* CdP2 [Pna21], Ga substituting for P (site 2 of 2), 1 in 16: LDA calculated widest gap near the Fermi level 0.322 eV, calculated gap between filled and empty levels 0.322 eV; vs measured: undoped CdP2 (P43212): band gap 2.02 eV (single crystal, 293 K)
* tetragonal perovskite cesium strontium chloride (100) surface, d_slab = 7.8 Å: r2SCAN+D3(BJ) ionization energy 7.04 eV
* hexagonal Mg3Y3PtPd2 [P-62m, no. 189]: WC density of states within about 0.2 eV of the Fermi level 0.753 states/eV per atom
* chalcopyrite ZnGeAs2 [I-42d], Pb substituting for Ge, 1 in 10: LDA (remark: doubtful: it includes the strain energy of another functional's geometry) substitution energy 0.69 eV
* willemite (zinc silicate), antimony incorporated on the zinc sublattice (site 2 of 2), 1/12 substitution: r²SCAN net spin moment of the cell 1 μB
* orthorhombic TiAuZnGa [Pmmm, no. 47], neutral zinc antisite on the gallium site, 32 atoms/cell: HISS density of states within about 0.4 eV of the Fermi level 0.452 states/eV per atom
* trigonal Rh2Pd7 (10-10) surface [P-31m, no. 162], d_slab = 12.3 Å: r²SCAN surface energy 2.00 J/m2
* monoclinic Au8In3 [C2/m, no. 12], silver incorporated on the indium sublattice (next to 11 Au and 1 In), 1/9 substitution: r²SCAN substitution energy 0.16 eV
* rhombohedral Ca4Pd2Au (10-11) surface [R-3m, no. 166], d_slab = 12.7 Å: HSE06 density of states within about 0.2 eV of the Fermi level 0.415 states/eV per atom
* rhombohedral Sc4Y4As4Bi3Sb [R3m, no. 160]: SCAN+rVV10 (remark: doubtful: it includes the strain energy of another functional's geometry) energy of mixing from ScYAsSb and ScYAsBi in the R3m structure 0.735 meV/atom
* rhombohedral Pb2CdSnTe4 (11-20) surface [R3m, no. 160], d_slab = 6.7 Å: PBEsol surface energy 0.42 J/m2
* trigonal RuCoCu (10-10) surface [P-3m1, no. 164], d_slab = 4.5 Å: PBEsol+DMFT largest lasting moment of a d shell in the paramagnet 0.907 μB, largest instantaneous moment of a d shell 1.685 μB, mass enhancement of the quasiparticles 2.033
* orthorhombic LaIr2Al3 [Cmcm, no. 63], neutral aluminum antisite on the lanthanum site, 24 atoms/cell: HSE06 density of states within about 0.4 eV of the Fermi level 0.346 states/eV per atom
* Pd3Cu, (0001)-oriented film, ca. 9 Å thick, outermost copper exchanged for gold: SOGGA density of states within about 0.2 eV of the Fermi level 1.275 states/eV per atom
* tetragonal SrRhCoAs2 (100) surface [I-4m2, no. 119], d_slab = 3.9 Å: PBEsol net magnetic moment 0.18 μB/atom
* trigonal TlMnAsI6 (11-20) surface [P312, no. 149], d_slab = 3.7 Å: PBEsol net magnetic moment 0.56 μB/atom